Crystal & Space group & System & measured & Theory & V/N [Å³/atom] \\
\hline
ZrVO4 & P-4m2 & - & - & PET-OMat-S (machine-learned potential) & 10.7 \\
rhombohedral silver copper antimonide (AgCu$_{2}$Sb) & R$\bar{3}$m & at p = 4.5 GPa & - & LDA & 15.3 \\
trigonal ordered In$_{0.5}$Sc$_{0.5}$N & P3m1 & - & - & LDA & 14.2 \\
KLaNbRuO6 & F-43m & -1.5% uniaxial strain along [111] & - & SevenNet-l3i5 (machine-learned potential) & 13.0 \\
laffittite (AgHgAsS$_{3}$) & - & - & volume 21.86 Å³/atom (diffraction) & PBE & 23.6 \\
trigonal WMoSeTe$_{3}$ & P3m1 & -2.4% (0001) biaxial strain & - & rev-vdW-DF2 & 23.2 \\
orthorhombic Ti$_{4}$CN$_{3}$ & Cmmm & - & - & MACE-MPA-0 (machine-learned potential) & 9.6 \\
Na2InSn & F-43m & - & - & PBEsol+D3(BJ) & 24.0 \\